GaSc2Al3N6 (Amm2), C substituting for N (site 4 of 6), 1 in 12 by PBEsol → theoretical widest gap in the density of states around EF 1.038 eV, theoretical energy separation between the highest filled and lowest empty states 0.000 eV
Ta2O5 (Cmmm) by r2SCAN+rVV10 → theoretical lowest direct bandgap 3.258 eV; vs measured: Ta2O5 (Amm2): band gap = 4.0 eV (powder, diffuse reflectance)
(100) SnSrN2 surface (P4/nmm), 8.0 Å thick film by TPSS (remark: doubtful: it includes the strain energy of another functional's geometry) → surface energy per unit area 0.86 J m⁻²
(010) In3NPAs surface (Cm), 8.1 Å thick film by PBE → VBM depth below vacuum 5.12 eV
VMo2WS8 (Imm2) by r2SCAN+D3(BJ)-ATM → density of states within about 0.4 eV of the Fermi energy 0.220 states/eV per atom
(010) CoYC2 surface (Amm2), 6.8 Å thick film by revPBE → electron work function 3.93 eV
Si8Ge3C (Pm) by PET-MAD-S 1.6 (machine-learned potential) (remark: doubtful: the cell and its end members may not have kept one structure) → excess enthalpy over a mechanical mixture of Pm Si2C and Pm Si2Ge 62.97 meV/atom
In4GaP3As2 (Cm), neutral P-on-As antisite (site 2 of 2), 30-atom cell, from the pure elements by PBE → defect formation enthalpy ΔHf -0.03 eV
Ge8S2Te5Se, sheet by PBEsol (remark: doubtful) → electron affinity (EA) 3.53 eV
3R-MoS2, sheet, 4 ML by vdW-DF2 → cleavage energy 0.33 J m⁻²
FeV, (110) film, approximately 10 Å thick, with Al on the outermost V sites by PBE → mean distance to the closest neighbouring atom 2.379 Å, distance between the outermost atomic planes 8.235 Å, substituent–host nearest-neighbor distance in the film 2.503 Å
Ni, (111) film, approximately 10 Å thick, with Au on the outermost Ni sites by PBEsol → density of states within about 0.2 eV of the Fermi energy 1.206 states/eV per atom, spin polarization P close to the Fermi level -72.98 %, largest atomic spin magnetic moment 0.743 Bohr magnetons